Calculated properties

crystal & symmetry & system & functional & remark & result & lab value \\
\hline
potassium chloride (KCl) & - & - & r²SCAN & - & melting point 957.8 K & melting point = 770 °C (rock-salt) \\
Ru5Co & P-3m1 & +3% biaxial strain in the (0001) plane & r²SCAN & - & density of states within about 0.4 eV of the Fermi level 0.964 states/eV per atom; spin polarisation near the Fermi level -10.56 %; largest spin moment on one atom 1.770 μB & - \\
Nb2Mo2GeSi7 & P4mm & - & r²SCAN & - & density of states within about 0.4 eV of the Fermi level 0.240 states/eV per atom & - \\
PtNiGe2 & P21/c & -3.6% strain applied along the [001] axis & GGA-PBEsol & - & volume 15 Å³/atom & - \\
IrCu4Al7 & Pmmm & - & GGA-PBE & - & density 5.424 g/cm³; mean distance to the nearest neighbour 2.533 Å; lattice constant a 4.230 Å; lattice constant b 5.089 Å; lattice constant c 9.034 Å; mean distance from the Ir site to its 10 nearest neighbours 2.595 Å & - \\
Ni4In7Sb & R3m & +2.4% biaxial strain in the (0001) plane, other dimensions held & GGA-PBE & - & mean distance to the nearest neighbour 2.703 Å; shortest distance from Sb to its first shell of neighbours 2.656 Å; longest distance from Sb to its first shell of neighbours 2.733 Å & - \\
Li2AuGa & F-43m & P = 10 GPa & PET-OMAD-S (machine-learned potential) & without LO-TO splitting & top optical phonon 460 cm-1 & - \\
Au2BiScO4 & P-3m1 & (0001)-plane biaxial strain: +1.5% & AM05 & - & energy relative to the unstrained cell 2.824 meV/atom; mean in-plane stress, positive in tension 1.782 GPa & - \\
Sb3AsSe3 & R3m & - & PBE+D3(BJ) & - & volume 29 Å³/atom & - \\
MnPtNi6 & Fm-3m & - & GGA-PBE & - & density of states within about 0.2 eV of the Fermi level 1.138 states/eV per atom; largest spin moment on one atom 3.394 μB & - \\
Mn2Sb2Te5 & P-3m1 & sheared by +3% between the [1-100] and [0001] axes & HSEsol & - & largest spin moment on one atom 4.484 μB & - \\
Li2HfMoO6 & R-3 & - & SevenNet-l3i5 (machine-learned potential) & without LO-TO splitting & top optical phonon 838 cm-1 & - \\
KHgSb & P63/mmc & - & GGA-PBE & doubtful: the smearing may have much effect on the result & shear modulus (Hill average) 10.72 GPa; Young's modulus (Hill average) 27.42 GPa; elastic constant C11 58.96 GPa; elastic constant C12 32.25 GPa; Poisson's ratio (Hill average) 0.279; longitudinal speed of sound in a polycrystal 2.522 km/s & - \\
Cu3Au-type TiZn3 & - & - & LAK & - & volume 15 Å³/atom & volume = 15.20 Å³/atom (diffraction) \\
wurtzite GeC & P63mc & at 1.5 GPa & GW (G0W0@PBEsol) & - & computed band gap 3.2 eV & - \\
NbWAsP3 & Cm & P = 16 GPa & PET-OMAD-S (machine-learned potential) & - & volume 14 Å³/atom & - \\
LaCu4Ni & Cmmm & (001)-plane biaxial strain: -1% & CHGNet 0.3.0 (machine-learned potential) & - & energy relative to the unstrained cell 1.303 meV/atom; mean in-plane stress, positive in tension -1.421 GPa & - \\
CuBiPCl & P3m1 & - & PBE+D3(BJ) & - & computed smallest direct gap 1.072 eV & - \\
Cs3Fe2ZnF9 & P63/mmc & - & PBE+U & - & lattice constant a 6.256 Å; lattice constant c 14.88 Å & - \\
SbNbC2 & R3m & - & PBE+D3(BJ) & - & energy of formation 0.7 eV/atom & - \\
CaAl2ZrO6 & P4/mmm & - & HSE06@PBE & - & computed band gap 3.7 eV & - \\
HfZrVTe6 & P3m1 & +3% strain applied along the [1-100] axis & PBE+D3(BJ) & - & lattice constant a 3.869 Å; lattice constant c 19.14 Å; density 7.412 g/cm³; mean distance to the nearest neighbour 2.815 Å; shortest distance from Hf to its first shell of neighbours 2.856 Å; longest distance from Hf to its first shell of neighbours 2.877 Å & - \\
SnGe2Si2 & Cm & (001)-plane biaxial strain: +0.5% & HSE06@PBE & - & computed smallest direct gap 1.078 eV & - \\
IrCu7 & P4/mmm & -0.75% strain applied along the [110] axis & SevenNet-l3i5 (machine-learned potential) & - & volume 12 Å³/atom & - \\
LaInPb & I41md & - & PET-OMat-S (machine-learned potential) & - & volume 32 Å³/atom & - \\
B2 AuCd & Pm-3m & (001)-plane biaxial strain: +2.4% & GGA-PBEsol & doubtful: the k-mesh, or the interpolation on it, may be too coarse & volume 18 Å³/atom & unstrained AuCd (Pm-3m): volume = 18.30 Å³/atom (diffraction) \\
Ti12In2TlSn & P-6m2 & +2.25% strain applied along the [0001] axis & GGA-PBEsol & - & volume 18 Å³/atom & - \\
L10 AuAg & - & +3% uniaxial deformation along [100], cell otherwise fixed & MACE-MPA-0 (machine-learned potential) & - & lowest optical phonon at the zone centre (negative if imaginary) 79.83 cm⁻¹ & - \\
CuHP2O6 & R32 & - & GGA-PBEsol & - & energy of formation -1.1 eV/atom & - \\
silver indium telluride (AgInTe2) & P4/mmm & - & GGA-PBEsol & - & bulk modulus 61 GPa & AgInTe2 (I-42d): bulk modulus = 34.01 GPa (powder) \\
hcp thulium & P63/mmc & (0001)-plane biaxial strain: -1.5% & CHGNet 0.3.0 (machine-learned potential) & - & volume 30 Å³/atom & unstrained Tm (P63/mmc): volume = 30.10 Å³/atom (diffraction) \\
LaRu3Si2 & P6/mmm & started as P63/m & DFT-LDA & doubtful: it includes the strain energy of another functional's geometry & energy relative to the P6/mmm structure 0.55 meV/atom & - \\